Calculated properties

| Compound | Space group | Case | Theory | Remark | Result | lab value |
|---|---|---|---|---|---|---|
| rhombohedral Cr1 F6 Li1 Mn1 | R3 | - | r2SCAN | - | formation enthalpy -3.02 eV per atom | - |
| spinel Co2TiO4 | Fd-3m | - | r2SCAN+U | - | theoretical density 5.06 g/cm3; decomposition energy (negative if stable) 33 meV/atom | density = 5.1 g/cm³ |
| triclinic Au1 F8 Pb1 | P1 | anion: F | r2SCAN | - | ΔE_hydrolysis (to HF) -2.38 eV per H₂O | - |
| β-TeO3 | - | - | r2SCANh | - | net spin moment 0.00 Bohr magnetons per atom | - |
| tetragonal C1 Fe1 Y1 | P4/mmm | - | r2SCAN | - | cell volume per atom 15.8 Å^3/atom | - |
| monoclinic Cr1 Li2 Mn3 O8 | C2/m | - | r2SCAN+U | - | theoretical density 4.27 g/cm3; decomposition energy (negative if stable) -2 meV/atom | - |
| tetragonal Lu1 O4 S5 U4 | I4/mmm | - | r2SCAN | the magnetic order is undecided | maximum local magnetic moment 1.87 Bohr magnetons; saturation magnetization 0.41 T; absolute DOS spin polarization at EF 92 %; energy of the lowest non-ferromagnetic order relative to the ferromagnetic state 0.0 meV per magnetic atom | - |
| rhombohedral Bi1 Li5 Mg1 Sn1 | R3m | - | HSE06 | - | net spin moment 0.00 Bohr magnetons per atom | - |
| LiNi2O4 spinel | - | - | r2SCAN | - | smallest principal value of the plasma frequency tensor 1.97 eV; free-carrier plasma frequency along the direction where it is highest 1.97 eV; rms Fermi velocity 1.68 10⁵ m/s; resistivity × mean free path (ρλ) 23.8 10⁻¹⁶ Ω m²; resistivity × electron MFP, best axis 23.8 10⁻¹⁶ Ω m²; resistivity × electron MFP, worst axis 23.8 10⁻¹⁶ Ω m² | - |
| Cr2ReO6 | P42/mnm | - | r2SCAN | - | theoretical density 6.98 g/cm3; decomposition energy (negative if stable) 10 meV/atom; cohesive energy (E_coh) 5.63 eV per atom | - |
| lakargiite (CaZrO3) | - | - | HSE06 | - | formation enthalpy -3.42 eV per atom | formation enthalpy = -1766.9 kJ/mol (298 K) |
| rhombohedral B1 F4 K1 | R3m | - | QSGW with the vertex | - | bandgap Eg (QSGW + vertex) 14.74 eV; minimum direct band gap from QSGW with vertex corrections 14.92 eV | - |
| A15 Nb3Pb | - | - | PBE | - | incompressibility 154 GPa | - |
| orthorhombic Eu2 F6 Sr1 | Immm | - | r2SCAN | the magnetic order is undecided | maximum local magnetic moment 6.78 Bohr magnetons; saturation magnetization 1.11 T; energy of the lowest non-ferromagnetic order relative to the ferromagnetic state 0.0 meV per magnetic atom | - |
| RhSCl | P63mc | - | r2SCAN+rVV10 | - | exfoliation energy per unit area 18.8 meV Å⁻² | - |
| orthorhombic H1 In1 O2 | Pmn21 | - | optB86b-vdW | - | net spin moment 0.00 Bohr magnetons per atom | - |
| K2BaWO5 | Imm2 | - | HSE06 | - | calculated VBM–CBM gap 4.49 eV | - |
| orthorhombic Fr4 Po2 Se1 Sn1 | Cmc21 | - | r2SCAN+rVV10 | - | formation enthalpy -0.95 eV per atom | - |
| monoclinic O3 Rb1 | P21 | species: O2, start: crystal | r2SCAN | - | first-stage gravimetric O2 release capacity 12.0 % | - |
| Li2Yb3MgSn3 | P-6m2 | - | r2SCAN | - | incompressibility 44 GPa | - |
| hexagonal As1 Rh1 Th1 | P63mc | - | r2SCAN | - | formation enthalpy -1.31 eV per atom | - |
| tetragonal Cs3 Eu1 I5 | I4/mcm | - | PBE | - | cell volume per atom 55.7 Å^3/atom | - |
| monoclinic Be3 N5 Re1 Zn1 | Cc | - | r2SCAN+rVV10 | - | theoretical density 6.14 g/cm3; decomposition energy (negative if stable) 58 meV/atom; cohesive energy (E_coh) 5.18 eV per atom | - |
| hexagonal Cl1 H2 Na1 | P63/mmc | - | r2SCAN | - | net spin moment 0.00 Bohr magnetons per atom | - |
| monoclinic C4 Ca1 La1 | C2/m | - | r2SCAN | - | net spin moment 0.00 Bohr magnetons per atom | - |
| cubic Eu3 In1 O1 | Pm-3m | - | r2SCAN | - | net spin moment 0.00 Bohr magnetons per atom | - |
| NaGa4 | I4/mmm | - | HSE06 | - | cell volume per atom 20.1 Å^3/atom | volume = 19.96 Å³/atom (diffraction) |
| LuBrF | R-3m | - | r2SCAN+rVV10 | - | calculated VBM–CBM gap 1.53 eV | - |
| rhombohedral Al1 Mg2 O6 Ta1 | R3 | - | PBE | - | cell volume per atom 10.3 Å^3/atom | - |
| orthorhombic Cs2 Te3 | Cmc21 | - | DD-r2SCANH with spin-orbit coupling | - | calculated VBM–CBM gap 1.32 eV | - |
| tetragonal Cl4 Cu1 In1 | P-42c | - | r2SCAN | - | net spin moment 0.00 Bohr magnetons per atom | - |
| orthorhombic Ga5 Gd1 Pt2 | Immm | - | r2SCAN | - | theoretical density 10.37 g/cm3; decomposition energy (negative if stable) 69 meV/atom; cohesive energy (E_coh) 4.39 eV per atom; N(EF) 0.28 per eV per atom | - |